Simulation summary

We ran GFN1-xTB (tight binding) on δ′-dititanium nitride [I41/amd, tetragonal] ((001)-plane biaxial strain: -0.75%) and found that its volume is 12 Å3/atom. As measured, unstrained Ti2N (I41/amd) has a volume of 12.58 Å³/atom (diffraction).

We ran PET-OMat-S (machine-learned potential) on Sc2InAlN4 [Pmmm, orthorhombic] and found that its volume is 11 Å3/atom.

We ran PBE+D3(BJ) on NbWS3Se [C2/m, monoclinic] ((100)-plane biaxial strain: +1.5%) and found that its volume is 19 Å3/atom.

When Pb3HgO4 [P4/mmm] is calculated with LDA, the volume is 16 Å3/atom.

We ran PBE on InBP2 [P-4m2] and found that its volume is 18 Å3/atom.

We ran r2SCAN on ordered InP0.5Sb0.5 [R3m, rhombohedral] and found that its volume is 30 Å3/atom.

When defect chalcopyrite cadmium indium telluride is calculated with vdW-DF-cx, the volume is 35 Å3/atom. Experiment gives it a volume of 34.10 Å³/atom (diffraction).

We ran r²SCAN+rVV10 on ordered SbTe0.5Se0.5 [P3m1, trigonal] and found that its volume is 30 Å3/atom.

We ran PET-OMat-S (machine-learned potential) on V2CoNiSi2 [R3m, rhombohedral] and found that its volume is 13 Å3/atom.

We ran PET-OMat-S (machine-learned potential) on ScVInC [P-6m2, hexagonal] and found that its volume is 16 Å3/atom.

We ran PET-OMat-S (machine-learned potential) on A15 V3As [Pm-3n] (+1% biaxial strain in the (110) plane) and found that its volume is 13 Å3/atom.

When ordered Hf0.5Ti0.5O2 [I41md, tetragonal] ((001)-plane biaxial strain: +1.5%) is calculated with LDA, the volume is 11 Å3/atom.

When NaLaZr2O6 [P4/mmm] (at 2 GPa) is calculated with PBE, the volume is 14 Å3/atom.

We ran PBEsol on magnesium oxide ((111)-plane biaxial strain: +0.8%) and found that its volume is 10 Å3/atom. In experiments on unstrained MgO (Fm-3m), the volume is 9.28 Å³/atom (77 K, diffraction).

When dicalcium ruthenate [Cmce, orthorhombic] (ε_[010] = -0.75%, uniaxial) is calculated with SevenNet-0 (machine-learned potential), the volume is 13 Å3/atom. When unstrained Ca2RuO4 (Pbca) is measured, the volume is 12.69 Å³/atom (diffraction).

When NiAgIn3 [P3m1, trigonal] ((10-10)-plane biaxial strain: -0.5%) is calculated with PET-MAD-S 1.6 (machine-learned potential), the volume is 20 Å3/atom.

We ran PBEsol on manganese mononitride [Fm-3m, cubic] (remark: not the ground state) and found that its volume is 8 Å3/atom.

When ordered Mg0.5Zn0.5O [P3m1, trigonal] is calculated with PET-MAD-S 1.6+D3(BJ) (machine-learned potential), the volume is 12 Å3/atom.

When ordered Cs0.5K0.5Cl [R-3m, rhombohedral] (at 2 GPa) is calculated with PBEsol, the volume is 32 Å3/atom.

When Sr2H2ClBr [P4mm, tetragonal] (ε_[100] = +1.6%, uniaxial) is calculated with PW91, the volume is 21 Å3/atom.

We ran AM05 on manganese [Fm-3m, cubic] (remark: doubtful) and found that its volume is 10 Å3/atom. Experimentally, Mn (I-43m) has a volume of 12.21 Å³/atom (298 K, diffraction).

We ran PBEsol on ordered Ge0.4Sn0.6 [R-3m, rhombohedral] and found that its volume is 30 Å3/atom.

We ran PET-MAD-S 1.6 (machine-learned potential) on ordered Mg2Si0.5Ge0.5 [R-3m, rhombohedral] ((0001)-plane biaxial strain: +1.6%) and found that its volume is 22 Å3/atom.

When Cs2AgCoF6 [Fm-3m, cubic] is calculated with PBEsol, the volume is 16 Å3/atom.